DFT results

formula  symmetry  case  method  remark  result  expt.
CuTiS<sub>3</sub>  P2<sub>1</sub>/m  -  r2SCAN+rVV10  -  volume per atom 18.7 Å^3/atom  -
ordered In<sub>0.5</sub>Ga<sub>0.5</sub>Se  P4/mmm  -  optPBE-vdW  -  lowest Γ-point phonon frequency excluding acoustic modes (imaginary reported as negative) 46.29 1/cm  -
Mo3Au2  I4/mmm  on the lattice of Nb3Au2  r2SCAN meta-GGA  -  elastic modulus C<sub>33</sub> 150.4 GPa; elastic modulus C<sub>44</sub> 68.14 GPa; ν<sub>H</sub> 0.295; longitudinal wave velocity of the polycrystalline aggregate 3.745 km/s; isotropic aggregate V<sub>S</sub> 2.019 km/s; elastic-constant Debye temperature T<sub>D</sub> 257.5 K  -
double perovskite Cs<sub>2</sub>AgAuCl<sub>6</sub>  I4/mmm  ε_[001] = +2.4%, uniaxial  optB88-vdW  -  m<sub>e</sub>* 0.32 m_0  -
ordered Cd<sub>0.25</sub>Hg<sub>0.5</sub>Zn<sub>0.25</sub>S  P3m1  -  optPBE-vdW  -  elastic modulus C<sub>44</sub> 13.38 GPa; ν<sub>H</sub> 0.366; longitudinal wave velocity of the polycrystalline aggregate 3.559 km/s; isotropic aggregate V<sub>S</sub> 1.635 km/s; elastic-constant Debye temperature T<sub>D</sub> 186.7 K  -
LaAu<sub>2</sub>Li<sub>2</sub>  I4/mmm  -  HISS+SOC  -  volume per atom 21.5 Å^3/atom  -
LiY<sub>2</sub>Cu<sub>2</sub>  P4/mbm  under 2 GPa pressure  HSE06 hybrid DFT  -  theoretical band gap E<sub>g</sub> 0.00 eV  -
V<sub>2</sub>NbGa<sub>2</sub>  P4/mbm  -  LAK  -  density of states within about 0.2 eV of the Fermi energy 0.453 states/eV per atom  -
ZrPd<sub>6</sub>Bi  P4/mmm  -  GGA-PBEsol  -  formation energy per atom -0.55 eV/atom  -
orthorhombic cadmium titanate  Pnma  ε_[001] = -0.8%, uniaxial  PET-OMAD-S (machine-learned potential)  -  E<sub>strained</sub> − E<sub>unstrained</sub> 0.488 meV/atom; longitudinal stress in uniaxial tension (+) or compression (−) -1.804 GPa  -
Mn2S3  R-3c  -1.5% biaxial strain in the (0001) plane, other dimensions held  GGA-PBEsol  -  mean distance to the closest neighbouring atom 2.244 Å; minimum distance from Mn to its nearest neighbors 2.244 Å; distance from Mn to its farthest first-shell neighbor 2.287 Å  -
mercury selenide  R3m  cell parameters taken from CdSe  r2SCAN meta-GGA  -  VRH shear modulus G 12.41 GPa; polycrystalline Young's modulus (Hill) 34.70 GPa; elastic modulus C<sub>11</sub> 75.01 GPa; elastic modulus C<sub>12</sub> 51.41 GPa; elastic modulus C<sub>13</sub> 43.20 GPa; elastic modulus C<sub>33</sub> 85.29 GPa  unstrained HgSe (F-43m): shear modulus = 14.8 GPa (isotropic average of measured elastic constants)
ordered NbS<sub>0.5</sub>Se<sub>0.5</sub>Te  P3m1  -  DFT-LDA  doubtful: it includes the strain energy of another functional's geometry  formation energy per atom -0.71 eV/atom  -
TiNi<sub>3</sub>SiGe  P-6m2  -  WC  -  density of states within about 0.2 eV of the Fermi energy 0.724 states/eV per atom  -
Ti<sub>3</sub>MoAl<sub>2</sub>  P-3m1  -  HSE06 hybrid DFT  doubtful: the average over energy may be far from the value at the Fermi level itself, and can even change the other way  density of states within about 0.2 eV of the Fermi energy 0.211 states/eV per atom  -
Rh<sub>7</sub>Cd  Fm-3m  -  WC  -  lowest Γ-point phonon frequency excluding acoustic modes (imaginary reported as negative) 97.25 1/cm  -
silver aluminum sulfide  Pna2<sub>1</sub>  ε_[001] = +1.5%, uniaxial  r2SCAN meta-GGA  -  volume per atom 21.4 Å^3/atom  unstrained AgAlS2 (P3m1): volume = 18.14 Å³/atom (diffraction)
copper(I) selenide  P-3m1  -  r2SCAN+rVV10  doubtful  average Fermi velocity 4.846 10⁵ m/s  -
Sn4Ge4SeSTe6  Pm  -1% biaxial strain in the (001) plane  PET-OMAD-S (machine-learned potential)  -  E<sub>strained</sub> − E<sub>unstrained</sub> 0.913 meV/atom; average in-plane normal stress (+ tensile, − compressive) -0.556 GPa  -
GaAl<sub>2</sub>Sb<sub>3</sub>  P3m1  P3m1 ordering, 33% unlike pairs  PBEsol+D3(BJ)  doubtful: it includes the strain energy of another functional's geometry  formation energy per atom -0.03 eV/atom  -
Pt<sub>5</sub>Cu  P4/mmm  -  vdW-DF2  doubtful: it includes the strain energy of another functional's geometry  energy per atom referenced to the Cmmm structure 38.64 meV/atom  -
C<sub>28</sub>H<sub>15</sub>N<sub>5</sub>  P-1  under 2 GPa pressure  SOGGA11  -  density of states within about 0.4 eV of the Fermi energy 0.102 states/eV per atom  -
Sr<sub>2</sub>AuSb  Fm-3m  -  PET-OMat-S (machine-learned potential)  -  longitudinal wave velocity of the polycrystalline aggregate 3.140 km/s; isotropic aggregate V<sub>S</sub> 1.769 km/s; elastic-constant Debye temperature T<sub>D</sub> 186.2 K  -
Ta2Co2GeSi  Pmc21  -  r2SCAN+rVV10  -  density of states within about 0.4 eV of the Fermi energy 0.420 states/eV per atom  -
RuPt<sub>4</sub>NiSi<sub>4</sub>  Amm2  cell parameters taken from RuPt<sub>4</sub>NiGe<sub>4</sub>  r2SCAN meta-GGA  -  density of states within about 0.2 eV of the Fermi energy 0.498 states/eV per atom; VRH shear modulus G 54.00 GPa; polycrystalline Young's modulus (Hill) 143.9 GPa; ν<sub>H</sub> 0.333; longitudinal wave velocity of the polycrystalline aggregate 4.362 km/s; isotropic aggregate V<sub>S</sub> 2.184 km/s  -
Hf4Al3  P6/mmm  +4.5% biaxial strain in the (0001) plane  r2SCAN meta-GGA  -  theoretical band gap E<sub>g</sub> 0.00 eV  -
TiV2Cr  Fm-3m  -  MACE-MPA-0 (machine-learned potential)  -  elastic modulus C<sub>11</sub> 241.2 GPa; elastic modulus C<sub>12</sub> 118.2 GPa; elastic modulus C<sub>44</sub> -12.86 GPa  -
Ir<sub>2</sub>ZnAl  Fm-3m  -  GAM  -  volume per atom 13.7 Å^3/atom  -
A15 Nb<sub>3</sub>Si  -  biaxially strained by -2.25% in the (001) plane, cell otherwise fixed  OFR2  -  density of states within about 0.2 eV of the Fermi energy 1.204 states/eV per atom; E<sub>strained</sub> − E<sub>unstrained</sub> 25.25 meV/atom; average in-plane normal stress (+ tensile, − compressive) -11.49 GPa  -
HfRhP  Pnma  -  HSEsol  -  volume per atom 14.5 Å^3/atom  -
SrCd<sub>2</sub>As<sub>2</sub>  P-3m1  ε_[0001] = +1.6%, uniaxial  r2SCAN meta-GGA  -  E<sub>strained</sub> − E<sub>unstrained</sub> 1.312 meV/atom; longitudinal stress in uniaxial tension (+) or compression (−) 1.179 GPa  -
AgNi<sub>3</sub>Cu<sub>2</sub>  P-3m1  -  r2SCAN meta-GGA  -  D<sub>calc</sub> 9.565 g/cm^3; mean distance to the closest neighbouring atom 2.513 Å; unit-cell edge length a 5.129 Å; c-axis lattice parameter 6.264 Å; Ag-site bond length averaged over the 12 nearest neighbours 2.578 Å  -